First-principles data

r2SCAN meta-GGA run on BaIrAs2 (space group Cmcm) finished: theoretical band gap = 0.0 eV
HSE06 hybrid DFT run on CaBaCsH3S (space group I4mm) finished: theoretical band gap = 3.7 eV
HSE06 hybrid DFT run on SnS2O8 (space group Pc) finished: theoretical band gap = 4.6 eV
HSE06+D3 run on SnMgS2 (space group Cmc21) finished: theoretical band gap = 2.2 eV
r2SCAN meta-GGA run on HfTi4N5 (space group C2/m) finished: theoretical band gap = 0.0 eV
r2SCAN+rVV10 run on CdMg2Te3 (space group Cc) finished: theoretical band gap = 2.4 eV
HSE06 hybrid DFT run on WNbCsO5F2 (space group P1) finished: theoretical band gap = 4.4 eV
r2SCAN meta-GGA run on SrLa12Sn2TcO24 (space group P1) finished: theoretical band gap = 1.9 eV
HSE06 hybrid DFT run on CsBa6Ru2Ir3O18 (space group C2/m) finished: theoretical band gap = 0.7 eV
HSE06 hybrid DFT run on Bi2Mg5Se2 (space group I-42d) finished: theoretical band gap = 1.2 eV
HSE06 hybrid DFT run on stannite HgCu2GeS4 (space group I-42m) finished: theoretical band gap = 1.1 eV; vs experimental value: HgCu2GeS4 (high-temperature orthorhombic, Pmn21): band gap = 1.6 eV
HSE06 hybrid DFT run on bixbyite Al2O3 (space group Ia-3) finished: theoretical band gap = 7.3 eV; vs experimental value: Al2O3 (α (sapphire), R-3c): band gap = 8.8 eV
G0W0 with spin-orbit coupling run on ordered Hg0.25Cd0.75Te0.25S0.75 (space group Cm) finished: theoretical band gap = 1.4 eV
an optimally tuned hybrid with spin-orbit coupling run on As4S3 (space group R3m) finished: theoretical band gap = 3.1 eV
r2SCAN+rVV10 run on Th2Ca2AsSe3 (space group I4/mmm) finished: theoretical band gap = 0.0 eV
HSE06 with spin-orbit coupling run on BeZnTe2 (space group P-4m2) finished: theoretical band gap = 2.2 eV
r2SCANh run on Ca23HfW7PoO48 (space group P-1) finished: theoretical band gap = 2.1 eV
HSE06 hybrid DFT run on CaZrSO4F4 (space group I-4) finished: theoretical band gap = 7.0 eV
HSE06 hybrid DFT run on Zr3K2N4Te (space group P4/nmm) finished: theoretical band gap = 0.8 eV
HSE06 hybrid DFT run on SrLaPrCo2ThO8 (space group Pma2) (remark: 4f levels left out) finished: theoretical band gap = 3.0 eV
HSE06 hybrid DFT run on orthorhombic LaInO3 (space group Pnma) finished: theoretical band gap = 4.3 eV
HSE06 hybrid DFT run on ZnP2 (space group P41212) finished: theoretical band gap = 2.1 eV; vs experimental value: band gap = 2.21 eV (optical spectra)
r2SCAN meta-GGA run on Hg2AgBa2RbSe2S2F2 (space group C2/m) finished: theoretical band gap = 1.7 eV
r2SCAN meta-GGA run on Hf6Sc2Ba9O23F2 (space group I4/mmm) finished: theoretical band gap = 3.3 eV